Simulation summary

Rb2CsRhF6 (Fm-3m, cubic) by PET-OMat-S+D3(BJ) (machine-learned potential) → lowest optical phonon at the zone centre (negative if imaginary) -87.95 cm⁻¹
Mo, -1.6% biaxial strain in the (110) plane by r2SCAN+D3(BJ) → density of states within about 0.2 eV of the Fermi level 0.569 states/eV per atom, mean Fermi velocity 8.524 10⁵ m/s, Drude plasma energy (mean over directions) 9.001 eV, resistivity times mean free path, ρλ (mean over directions) 5.960 10⁻¹⁶ Ω m², energy relative to the unstrained cell 12.86 meV/atom, mean in-plane stress, positive in tension -8.570 GPa; vs expt.: Mo (Im-3m): product of resistivity and mean free path = 6.2 10⁻¹⁶ Ω m² (film, 295 K, by Fuchs' model, Fuchs-Sondheimer fit of resistivity against thickness); unstrained Mo (Im-3m): plasma energy = 5.78 eV (from infrared Drude fit, optical)
wurtzite MgSe (P63mc), +2.25% uniaxial strain along [1-100] by DFT-HSE06 → volume 26.5 Å³/atom
LuInSe2 (R3m, rhombohedral), +0.5% biaxial strain in the (0001) plane by HISS → calculated band gap 1.25 eV